First-principles data

| Compound | Symmetry | Case | Functional | Remark | Result | experiment |
|---|---|---|---|---|---|---|
| Mg2VF6 | P42/mnm | - | r²SCAN+U | - | bulk modulus B 105 GPa | - |
| monoclinic Mn<sub>2</sub>V<sub>3</sub>O<sub>8</sub> | C2/m, monoclinic | - | HSE06 | - | magnetization M 0.00 μB/atom | - |
| monoclinic SrWN<sub>3</sub> | P2<sub>1</sub>/c, monoclinic | - | HSE06 | - | calculated E<sub>gap</sub> 2.25 eV | - |
| orthorhombic V<sub>2</sub>Rh<sub>5</sub>Si | Pbam, orthorhombic | (100)-oriented surface | r2SCAN | - | surface energy γ 2.32 J/m2 | - |
| Mg3HgTe4 | P-43m | - | r2SCAN | the crystal is unstable | energy of decomposition with loss of solid magnesium 2.05 eV per Mg atom | - |
| zinc-blende InAs | F-43m, cubic | - | r²SCAN+rVV10 | - | magnetization M 0.00 μB/atom | - |
| tetragonal MnV<sub>2</sub>O<sub>4</sub> | I4<sub>1</sub>/amd, tetragonal | - | r2SCAN | - | volume 10.9 A^3/atom | MnV2O4 (Fd-3m): volume 11.04 Å³/atom (diffraction) |
| orthorhombic CdAsP | I2<sub>1</sub>2<sub>1</sub>2<sub>1</sub>, orthorhombic | - | HSE06 | - | calculated minimum vertical gap between the valence and conduction bands 1.76 eV; calculated fundamental gap including spin–orbit effects 1.15 eV | - |
| tetragonal ordered Mg<sub>0.5</sub>Hg<sub>0.25</sub>Zn<sub>0.25</sub>Se | I-42m, tetragonal | - | r²SCAN+rVV10 | - | E<sub>form</sub> -0.98 eV/atom | - |
| triclinic C<sub>18</sub>S<sub>2</sub>F<sub>10</sub> | P-1, triclinic | - | GW (G0W0 from r²SCAN) | - | calculated E<sub>gap</sub> 4.04 eV | - |
| P2-NaCoO<sub>2</sub> | P6<sub>3</sub>/mmc, hexagonal | - | HSE06 | - | calculated minimum vertical gap between the valence and conduction bands 4.18 eV | - |
| monoclinic ordered Mg<sub>0.8</sub>Hg<sub>0.2</sub>O | C2/m, monoclinic | - | derived from DFT (r²SCAN) | - | r2SCAN mean-field band gap underlying one-shot GW 1.95 eV | - |
| tetragonal ZnGa<sub>2</sub>SiP<sub>4</sub> | I-42m, tetragonal | - | HSE06 | - | calculated minimum vertical gap between the valence and conduction bands 2.15 eV | - |
| ilmenite-type MgGeO<sub>3</sub> | - | - | derived from the RPA on formation and cohesion (on r²SCAN's orbitals) | - | random-phase approximation (RPA) formation energy E<sub>f</sub> normalized per O atom -4.03 eV | - |
| Na2Mn3O7 | P-1 | (1-10) surface | r2SCAN | - | IP 3.07 eV | - |
| AlSbSe3 | Pmc21 | - | HSE06+D3 | - | magnetization M 0.00 μB/atom | - |
| orthorhombic NaB<sub>3</sub>H<sub>8</sub> | Pmn2<sub>1</sub>, orthorhombic | (011)-oriented surface | r²SCAN+rVV10 | - | surface energy γ 0.19 J/m2 | - |
| orthorhombic VCoB<sub>3</sub> | Cmcm, orthorhombic | (151)-oriented surface, spin-restricted | r2SCAN | - | surface energy γ 2.74 J/m2 | - |
| cadmoselite (CdSe) | - | - | HSE06 | - | calculated E<sub>gap</sub> 1.58 eV | band gap 1.7 eV (300 K) |
| Sr(SCN)2 | C2/c | - | diffusion Monte Carlo on cohesion (with LDA's fixed nodes) | - | DMC cohesive energy 5.16 eV/atom | - |
| tetragonal ZrP<sub>2</sub>Se<sub>6</sub> | P4<sub>2</sub>/m, tetragonal | - | HSE06 | - | calculated minimum vertical gap between the valence and conduction bands 1.93 eV | - |
| Y4Mg3Tl | R-3m | (10-10) surface | r2SCAN | - | surface energy γ 1.11 J/m2 | - |
| TiNb5C6 | C2/m | - | PBEsol+DMFT at 600 K with a fixed double counting | - | magnetic-ion character at the poorer band edge in DMFT, set to 0 if gapless or if a wide band determines the gap 0.00 % | - |
| Ti5Mn4Cu | P4/mmm | - | PBEsol+DMFT at 600 K with a fixed double counting, paramagnetic | - | DMFT spectral gap in the paramagnetic state 0.0 eV; m*/m<sub>band</sub> (DMFT) 1.46; coefficient of the T-linear electronic heat capacity per formula unit in DMFT 37.5 mJ/(mol K²); maximum root-mean-square z component of the instantaneous local moment in DMFT 2.15 μ_B; largest persistent on-site moment along one axis in the paramagnetic DMFT solution 0.82 μ_B | - |
| tetragonal Mo<sub>2</sub>FeB<sub>2</sub> | P4/mbm, tetragonal | j: 0.5, double counting: fixed, bands: pbesol, kelvin: 600 | PBEsol+DMFT at 600 K with J = 0.5 eV and a fixed double counting, paramagnetic | - | DMFT spectral gap in the paramagnetic state 0.0 eV; m*/m<sub>band</sub> (DMFT) 2.47; coefficient of the T-linear electronic heat capacity per formula unit in DMFT 41.9 mJ/(mol K²); largest persistent on-site moment along one axis in the paramagnetic DMFT solution 1.09 μ_B; maximum root-mean-square z component of the instantaneous local moment in DMFT 1.90 μ_B | - |
| cubic MgAgBi | F-43m, cubic | (100)-oriented surface | r²SCAN+rVV10 | - | surface energy γ 0.73 J/m2 | - |
| trigonal V<sub>4</sub>Al<sub>2</sub>CN | P-3m1, trigonal | (10-10)-oriented surface | r2SCAN | - | work function 4.16 eV | - |
| V6O11 | P-1 | - | r²SCAN+U | - | shear modulus 97 GPa; Young's modulus E 251 GPa | - |
| rhombohedral RbBiSe<sub>2</sub> | R-3m, rhombohedral | - | r²SCAN+rVV10 | - | theoretical density 5.94 g cm⁻³; formation energy with respect to competing phases -43 meV atom⁻¹; energy of cohesion 3.11 eV/atom | - |
| triclinic Fe<sub>15</sub>O<sub>16</sub> | P-1, triclinic | - | r²SCAN+U | - | theoretical density 5.60 g cm⁻³; formation energy with respect to competing phases 31 meV atom⁻¹ | - |
| rhombohedral ScAsO<sub>3</sub> | R3c, rhombohedral | - | r2SCAN | - | theoretical density 4.47 g cm⁻³; formation energy with respect to competing phases 251 meV atom⁻¹; energy of cohesion 5.39 eV/atom | - |
| tetragonal Zn<sub>2</sub>HfO<sub>4</sub> | P4<sub>3</sub>22, tetragonal | - | r2SCAN | - | magnetization M 0.00 μB/atom | - |